{"compound": "niobium diselenide", "system": "2D sheet, on the lattice of MoSe2", "method": "GFN1-xTB (tight binding)", "electronic DOS in a window of about ±0.2 eV centered on the Fermi energy [states/eV per atom]": 1.599}
{"compound": "Au2Sc", "space_group": "Fd-3m, #227", "method": "r²SCAN", "remark": "without LO-TO splitting", "top zone-centre optical mode [1/cm]": 232}
{"compound": "MoTiHfN3", "space_group": "P3m1, #156", "system": "-1.5% biaxial strain in the (11-20) plane", "method": "GGA-PBEsol", "electronic DOS in a window of about ±0.2 eV centered on the Fermi energy [states/eV per atom]": 0.482, "strain energy [meV per atom]": 7.443, "avg. in-plane stress (+ = tension) [GPa]": -7.400}
{"compound": "Co2FeWP2", "space_group": "Pmc21, #26", "method": "GGA-PBE", "magnetization M [μB per atom]": 0.4}
{"compound": "ScGe2SbTe5", "space_group": "P3m1", "system": "-0.5% uniaxial strain along [11-20]", "method": "LDA (VWN)", "calculated E_g [eV]": 0.4}
{"compound": "ZnHgBr4", "system": "sheet", "method": "GGA-PBEsol", "valence band maximum below the vacuum level [eV]": 6.7}
{"compound": "Zn5PbS6", "space_group": "P3m1, #156", "method": "GGA-PBE", "electron band mass [m0]": 0.82}
{"compound": "zinc blende ZnSe", "space_group": "F-43m, #216", "system": "+2% uniaxial strain along [111], other dimensions held", "method": "GGA-PBEsol", "remark": "doubtful", "ε_s": 11, "expt.": "unstrained ZnSe (F-43m): static permittivity 8.8"}
{"compound": "PdNi", "space_group": "P4/nmm, #129", "method": "GGA-PBE", "electronic DOS in a window of about ±0.2 eV centered on the Fermi energy [states/eV per atom]": 1.339, "average electron speed at the Fermi level [10⁵ m/s]": 2.742, "degree of spin polarisation around E_F [%]": -67.52, "largest on-site spin moment [μB]": 0.826}
{"compound": "WSeS", "space_group": "P-6m2", "method": "rev-vdW-DF2", "ΔH_f [eV per atom]": -0.8}
{"compound": "LiH2OCl", "space_group": "Cmcm, #63", "system": "+1.5% biaxial strain in the (100) plane, other dimensions held", "method": "GGA-PBE", "calculated E_g [eV]": 5.3}
{"compound": "ZnCdMg6O8", "space_group": "Cmmm, #65", "method": "HSE06@PBE", "calculated lowest direct band-gap energy E_dir [eV]": 3.845}
{"compound": "HgZnSeTe", "space_group": "R3m", "method": "MACE-MPA-0+D3(BJ) (machine-learned potential)", "C44 [GPa]": 11.94, "Poisson's ratio (Hill)": 0.361, "polycrystalline P-wave velocity [km s⁻¹]": 3.082, "aggregate shear-wave velocity V_S [km s⁻¹]": 1.435, "θ_D from the mean sound velocity [K]": 156.9}
{"compound": "pyrite copper disulfide", "system": "-2% uniaxial strain along [111]", "method": "PET-OMat-S (machine-learned potential)", "strain energy [meV per atom]": 2.013, "uniaxial stress (tension positive) [GPa]": -1.966}
{"compound": "MnCdSe2", "space_group": "Pm, #6", "system": "+1% biaxial strain in the (100) plane", "method": "r²SCAN", "lattice parameter a [Å]": 7.270, "lattice parameter b [Å]": 4.301, "unit-cell parameter c [Å]": 7.418, "calculated density [g cm⁻³]": 4.946, "mean nearest-neighbour (NN) spacing [Å]": 2.573, "shortest center-to-vertex distance in the Cd coordination polyhedron [Å]": 2.643}
{"compound": "α-cobalt", "system": "-0.8% biaxial strain in the (0001) plane", "method": "GGA-PBE", "lattice parameter a [Å]": 2.471, "unit-cell parameter c [Å]": 4.049, "calculated density [g cm⁻³]": 9.138, "mean nearest-neighbour (NN) spacing [Å]": 2.471, "shortest center-to-vertex distance in the Co coordination polyhedron [Å]": 2.471, "maximum first-shell bond length around cobalt [Å]": 2.477, "expt.": "unstrained Co (hexagonal, P63/mmc): a = 2.506, c = 4.065 Å; unstrained Co (α, hexagonal, P63/mmc): density 8.9 g/cm³"}
{"compound": "zinc blende cadmium telluride", "space_group": "F-43m, #216", "system": "+1% biaxial strain in the (110) plane, other dimensions held", "method": "GGA-PBEsol", "remark": "without LO-TO splitting", "top zone-centre optical mode [1/cm]": 137, "expt.": "unstrained CdTe (F-43m): highest zone-centre phonon 141 cm⁻¹ (Raman scattering)"}
{"compound": "GaSbTe3", "space_group": "R3m, #160", "method": "vdW-DF-C09", "average volume per atom [Å³/atom]": 29}
{"compound": "CsCl-type thallium iodide", "space_group": "Pm-3m, #221", "method": "GGA-PBE", "orientationally averaged effective hole mass (harmonic average) [m0]": 0.596}
{"compound": "WCrN2", "space_group": "P63/mmc, #194", "method": "GGA-PBEsol", "remark": "doubtful", "average volume per atom [Å³/atom]": 9}
{"compound": "Ba4As2O", "space_group": "I4/mmm, #139", "system": "on the lattice of Ba4Sb2O", "method": "GGA-PBEsol", "VRH shear modulus G [GPa]": 18.42, "VRH-averaged elastic modulus E [GPa]": 45.25, "C11 [GPa]": 68.36, "C12 [GPa]": 10.28, "C13 [GPa]": 12.63}
{"compound": "Ag5SbS4", "space_group": "Cmc21, #36", "system": "-2% biaxial strain in the (010) plane", "method": "PET-OMAD-S (machine-learned potential)", "average volume per atom [Å³/atom]": 20, "expt.": "unstrained Ag5SbS4 (Cmc21): volume 21.06 Å³/atom (diffraction)"}
{"compound": "HfZr2TiO8", "space_group": "Cm", "system": "-0.75% biaxial strain in the (010) plane", "method": "r²SCAN", "average volume per atom [Å³/atom]": 13}
{"compound": "ScInGaAlO6", "space_group": "R3", "method": "GW (G₀W₀@PBE)", "calculated E_g [eV]": 4.8}